[HSE06] Sn₃Cd₂O₈ (space group C2/m): computed band gap = 2.91 eV
[HSE06] lithium aluminum selenide (space group I4̄2d): computed band gap = 3.93 eV [experiment: LiAlSe2 (Pna21): band gap = 3.6 eV (powder, optical band gap)]
[DD-RSH-CAM with spin-orbit coupling] BiPb₂NaO₆ (space group R3): computed band gap = 1.97 eV
[HSE06] MnTl₂Cl₄ (space group P2₁/m): computed band gap = 4.35 eV
[HSE06] SrBON (space group R3̄c): computed band gap = 4.77 eV
[r2SCAN+rVV10] Ba4Ge2Te5Se3 (space group P1): computed band gap = 1.03 eV
[rev-vdW-DF2] PdTeICl (space group P-1): computed band gap = 0.26 eV
[HSE06] Cd₃MgTe₄ (space group Amm2): computed band gap = 1.91 eV
[HSE06] SnCdAg₂Te₄ (space group I4̄2m): computed band gap = 0.61 eV
[HSE06] tetragonal MoZnSr₂O₆: computed band gap = 3.65 eV [experiment: band gap = 2.7 eV (powder, diffuse reflectance)]
[HSE06+D3] PTO (space group R3̄): computed band gap = 2.99 eV
[r2SCAN+rVV10] NaGe₂N₃ (space group Cmc2₁): computed band gap = 3.10 eV
[B3LYP] barium zincate (space group P3₁21): computed band gap = 4.17 eV
[HSE06 with spin-orbit coupling] Hf₃Ba₄O₁₀ (space group I4/mmm): computed band gap = 5.16 eV
[HSE06] sodium orthotitanate (space group P1̄): computed band gap = 4.92 eV
[GW (G₀W₀@r2SCAN)] CdAlBiTe (space group R3m), start: r²SCAN: computed band gap = 0.79 eV
[r²SCAN] Al₅RhTi (space group P4/mmm): computed band gap = 0.00 eV
[HSE06] Ga2Te5 (space group C2/m): computed band gap = 0.69 eV [experiment: Ga2Te5 (I4/m): smallest direct gap = 1.36 eV (film, optical absorption corrected for scattering)]
[HSE06] Ga₅As₃Te₃ (space group Pmm2): computed band gap = 0.36 eV
[HSE06] CdAl4Sb4S (space group R3m): computed band gap = 1.35 eV
[HSE06] KAsTe₂ (space group C2): computed band gap = 1.26 eV
[HSE06] SrBi2Ta2O9 (space group I4/mmm): computed band gap = 3.70 eV [experiment: SrBi2Ta2O9 (Cmc21): band gap = 3.94 eV (photoconductivity)]
[DD-r2SCANH with spin-orbit coupling] Ca₃SbBO₃ (space group P6₃/mmc): computed band gap = 3.38 eV
[r2SCANh] WNb₂Ba₄O₁₂ (space group R3̄m): computed band gap = 3.99 eV